At the rVV10+U level, rhombohedral InBiCr2O6 [No. 146] shows a net magnetic moment of 0.60 μB per atom.

Measurements on GaTe0.5Se0.5 (alloy, monoclinic, C2/m) find a band gap of 1.8 eV (nanostructure, photoluminescence). At the HSEsol level, rhombohedral Ga2TeSe [No. 160] (at 4 GPa) shows a calculated smallest direct gap of 0.893 eV.

At the r2SCAN level, In4TeSe2S [Fmm2] (-1% biaxial strain in the (001) plane) shows an energy relative to the unstrained cell of 1.139 meV/atom and a mean in-plane stress, positive in tension of -0.605 GPa.

According to r2SCAN, cubic Mg3ZnSe4 [No. 215] has a hole mass (harmonic mean over directions) of 0.489 m_e, a shear modulus (Hill average) of 19.75 GPa, a Young's modulus (Hill average) of 52.71 GPa, an elastic constant C11 of 68.48 GPa and an elastic constant C12 of 45.29 GPa.

At the GW (G₀W₀@PBE) level, tetragonal HfSiZr2O8 [No. 121] shows a calculated smallest direct gap of 6.272 eV.

According to PBEsol, orthorhombic Ti2Hf3Nb2C7 [No. 44] (+0.75% biaxial strain in the (001) plane) has a volume of 11.3 Å³ per atom.

At the PBE level, tetragonal Pr7Fe4InGe12 [No. 83] shows a volume of 20.9 Å³ per atom.

According to PBEsol, MgZn2O3 [Cm] (+1.2% biaxial strain in the (100) plane) has a longest distance from Zn to its first shell of neighbours of 1.996 Å and a strain normal to the (100) plane of -1.379 %.

At the PBE level, CuAu-ordered InGaP2 (-1.5% biaxial strain in the (001) plane) (remark: doubtful) shows a mean electronic relative permittivity of 11.28.

At the PBEsol level, cubic Pb2ZnReO6 [No. 225] (on the lattice of Ba2ZnReO6) shows a density of states within about 0.2 eV of the Fermi level of 0.393 states/eV per atom and a largest spin moment on one atom of 0.000 μB.

According to PBEsol, BaPbZr2O6 [Pmm2] (remark: doubtful: it includes the strain energy of another functional's geometry) has a formation energy of -2.96 eV per atom.

According to PBE, hexagonal TaNbCo6 [No. 187] (+0.75% uniaxial strain along [11-20]) has a lattice constant c of 4.139 Å, a density of 10.85 g/cm³, a mean distance to the nearest neighbour of 2.482 Å, a shortest distance from Ta to its first shell of neighbours of 2.582 Å, a longest distance from Ta to its first shell of neighbours of 2.602 Å and a mean transverse strain of -0.204 %.

According to PBEsol, monoclinic CdZn3S4 [No. 6] (-2.4% biaxial strain in the (100) plane, other dimensions held) has a static dielectric constant of 8.6.

At the GFN1-xTB (tight binding) level, hexagonal-diamond Ge (at 1.5 GPa) shows an enthalpy relative to the diamond structure of 4.760 meV/atom.

At the rev-vdW-DF2 level, trigonal WMoSe2Te2 [No. 156] (+1.5% uniaxial strain along [11-20], other dimensions held) (remark: doubtful) shows a mean electron effective mass of 0.57 electron masses.

According to PBE, a two-dimensional crystal of HfS2 (+3% uniaxial strain in its plane, at right angles to a shortest lattice vector) (remark: without LO-TO splitting) has a highest zone-center phonon frequency of 309 cm⁻¹.

According to PBEsol, tetragonal HfZrGeSnO8 [No. 82] has a lowest optical phonon at the zone centre (negative if imaginary) of 47.03 cm⁻¹.

At the PBEsol level, In2Al2S5O [C2] (+2% uniaxial strain along [100]) shows a volume of 17.9 Å³ per atom.

When ZrN (Fm-3m) is measured, the volume is 11.99 Å³/atom (diffraction). According to PBE, rock-salt ZrN [Fm-3m] has a volume of 12.2 Å³ per atom.

According to PBE+D4, Mg7La [P4/mmm] (+2% biaxial strain in the (001) plane, other dimensions held) has a calculated band gap of 0.00 eV.

According to PBE, tetragonal Sc2AlN3 [No. 139] has a formation energy of -1.57 eV per atom.

According to EAM (force field), tetragonal Fe2Co3Cu3 [No. 99] has a shear modulus (Hill average) of 47.46 GPa, a Young's modulus (Hill average) of 127.5 GPa, an elastic constant C11 of 161.2 GPa, an elastic constant C12 of 121.2 GPa, an elastic constant C13 of 124.0 GPa and an elastic constant C33 of 162.6 GPa.

According to r2SCAN, monoclinic Ba4Pb3CrO12 [No. 10] has a net magnetic moment of 0.10 μB per atom.

At the PBE+D4 level, NaBaIn3P4 [P-43m] (remark: doubtful) shows a shear modulus (Hill average) of 3.41 GPa, a Young's modulus (Hill average) of 9.97 GPa, an elastic constant C11 of 59.80 GPa, an elastic constant C12 of 35.04 GPa, an elastic constant C44 of 0.85 GPa and a Poisson's ratio (Hill average) of 0.462.

According to LDA, cubic NbNiSi [No. 216] (at 3 GPa) (remark: without LO-TO splitting) has a highest zone-center phonon frequency of 323 cm⁻¹.

According to PBEsol, rhombohedral Sr2Hg4CdAl [No. 166] has a calculated band gap of 0.00 eV.

According to PBE, monoclinic LiScN2O7 [No. 5] has a volume of 10.3 Å³ per atom.

As measured, YNiSb (F-43m) has a volume of 20.96 Å³/atom (diffraction). At the PET-OMat-S (machine-learned potential) level, half-Heusler YNiSb shows a volume of 21.4 Å³ per atom.

At the rSCAN level, tetragonal MnFePt3Ni3 [No. 99] (remark: doubtful: it includes the strain energy of another functional's geometry) shows a formation energy of -0.28 eV per atom.

At the PBEsol level, orthorhombic PdWS4 [No. 74] shows a density of 6.011 g/cm³, a mean distance to the nearest neighbour of 2.383 Å, a lattice constant a of 6.518 Å, a lattice constant b of 7.264 Å, a lattice constant c of 9.766 Å and a mean distance from the W site to its 6 nearest neighbours of 2.393 Å.

According to PBEsol, SbBN2 [P3m1] has a density of 6.323 g/cm³, a mean distance to the nearest neighbour of 1.732 Å, a lattice constant a of 2.878 Å, a lattice constant c of 5.881 Å and a mean distance from the Sb site to its 4 nearest neighbours of 2.250 Å.

At the r2SCAN level, SrMnO3 [C2221] shows a net magnetic moment of 0.00 μB per atom.